Crystal, Symmetry, Case, Method, Remark, Result, experimental value
ordered Mg0.5Zn0.5O, P-6m2, (10-10) plane strained biaxially by -1.5%, GW (G0W0 from LDA), -, computed energy gap 3.36 eV, Mg0.5Zn0.5O (alloy): band gap = 4.5 eV (film)
B2 CuZr, -, -, PBE, -, average volume per atom 17.5 Å^3/atom, -
hexagonal WSi2, P6222, -, HSE06, -, computed energy gap 0.49 eV, "WSi2 (hexagonal, P6222): band gap = 0.4 eV (film, thermal gap from intrinsic region above 800 K, metastable phase, sheet resistivity vs temperature)"
AsCuK2, Cmcm, at 4.5 gigapascals, PET-MAD-S 1.6 (machine-learned potential), -, average volume per atom 24.0 Å^3/atom, -
IIn, Cmcm, -, PBE, -, average volume per atom 38.8 Å^3/atom, volume = 37.35 Å³/atom (diffraction)
AlBN2, P3m1, (0001) plane strained biaxially by -3.6%, HSE06, -, computed Eg^dir 6.411 eV, -
AgBiHN, R3m, -, vdW-DF, -, computed energy gap 0.41 eV, -
Nb2CoCu, P4/mmm, -, PBEsol, -, density of states within about 0.2 eV of the Fermi energy 0.830 states/eV per atom; Fermi velocity averaged over the Fermi surface 3.388 10⁵ m/s; spin polarisation near the Fermi level 6.04 %; largest local magnetic moment (spin contribution) 1.393 Bohr magnetons, -
Cd3ZnSSe3, Pm, -, PET-OMat-S (machine-learned potential), -, E_form -0.64 eV atom⁻¹, -
Ag2Au3In2Sn2, Imm2, -, TPSS, -, computed energy gap 0.00 eV, -
BaPbSn2O6, P4/mmm, -, PBEsol, -, E_form -1.88 eV atom⁻¹, -
BaCaNb2O6, P4/mmm, -1% biaxial strain in the (001) plane, PBEsol, -, lattice parameter along the a axis 3.992 Å; unit cell dimension c 8.107 Å; density 5.903 g/cm^3; mean nearest-neighbour (NN) spacing 2.160 Å; shortest Nb–neighbor distance in the first coordination shell 1.977 Å; first-shell Nb bond distance (max.) 2.076 Å, -
AgF2Li, R-3m, -, r²SCAN, -, conduction-band effective mass 1.08 mₑ, -
As2BIn2Sb, Imm2, (001) plane strained biaxially by -1.5%, LDA, -, computed Eg^dir 0.222 eV, -
ErSi2, P6/mmm, -1% uniaxial strain parallel to [0001], MACE-MPA-0 (machine-learned potential), -, strain energy per atom 0.741 meV atom⁻¹; uniaxial normal stress (compression negative) -1.261 GPa, -
CdCu, Amm2, lattice fixed to that of AuCu, PBEsol, -, mean nearest-neighbour (NN) spacing 2.607 Å; ⟨d⟩ from the Cd site to its 10 NNs 2.696 Å, -
AsGa2In3N6, P3m1, -, GFN1-xTB (tight binding), -, lowest zone-centre optic mode frequency (negative when imaginary) 37.28 cm-1, -
ordered Si0.5Ge0.5O2, P21, "+3% biaxial strain parallel to (001), zero out-of-plane strain", PBE, doubtful, direction-averaged hole mass mh (harmonic mean) 2.877 mₑ, -
InTlSe2, I4/mcm, +1.5% biaxial strain in the (001) plane, PBE+D3, -, density of states within about 0.2 eV of the Fermi energy 0.248 states/eV per atom, -
Fe3Mn, P2/m, -, AM05, -, density of states within about 0.2 eV of the Fermi energy 1.065 states/eV per atom; Fermi velocity averaged over the Fermi surface 2.514 10⁵ m/s; spin polarisation near the Fermi level 43.28 %; largest local magnetic moment (spin contribution) 2.175 Bohr magnetons, -
CoCuSi2W8, P422, -, revPBE, doubtful: it includes the strain energy of another functional's geometry, E_form 0.03 eV atom⁻¹, -
ordered Ga1.5Al0.5O3, Cm, +3.6% uniaxial strain parallel to [100], PBEsol, -, conduction-band effective mass 0.27 mₑ, -
GeIn2Pd3, R-3m, -, SevenNet-0 (machine-learned potential), -, C44 9.12 GPa; isotropic Poisson ratio (VRH) 0.440; aggregate compressional wave velocity VP 3.832 km s⁻¹; isotropic aggregate VS 1.257 km s⁻¹; Debye temperature from elastic constants 163.1 K, -
ordered Hf0.25Zr0.75S2, P-42m, at 6 gigapascals, PBE, -, relative change in volume ΔV/V0 -5.289 %, -
BaO3Ta, Pm-3m, -, SevenNet-l3i5 (machine-learned potential), -, bulk elastic modulus 183 GPa, -
AgPtCu, P3m1, -, PET-OMat-S (machine-learned potential), -, C44 38.18 GPa; isotropic Poisson ratio (VRH) 0.341; aggregate compressional wave velocity VP 4.061 km s⁻¹; isotropic aggregate VS 1.992 km s⁻¹; Debye temperature from elastic constants 269.9 K, -
C40 NbSi2, -, (0001) plane strained biaxially by -2.4%, r²SCAN, -, density of states within about 0.2 eV of the Fermi energy 0.391 states/eV per atom; strain energy per atom 24.26 meV atom⁻¹; average in-plane stress (σxx + σyy)/2 (tensile > 0) -11.31 GPa, -
δ-TiH2, Fm-3m, -, r²SCAN, -, Fermi velocity averaged over the Fermi surface 1.989 10⁵ m/s, -
CrLi2Se2, P-4m2, -, PBEsol, -, lattice parameter along the a axis 4.134 Å; unit cell dimension c 5.975 Å; density 3.639 g/cm^3; mean nearest-neighbour (NN) spacing 2.524 Å, -
Pb6S5Se, P-3m1, (0001) plane strained biaxially by +2.4%, PBE0@PBE, -, computed energy gap 1.23 eV, -
GaAlO3, R3m, "-3% uniaxial strain along [1-100], other dimensions held", PBE+D3(BJ), -, strain energy per atom 9.243 meV atom⁻¹; uniaxial normal stress (compression negative) -9.462 GPa, -
B3GaN3P, Cm, -, r²SCAN, doubtful: it includes the strain energy of another functional's geometry, E_form -0.44 eV atom⁻¹, -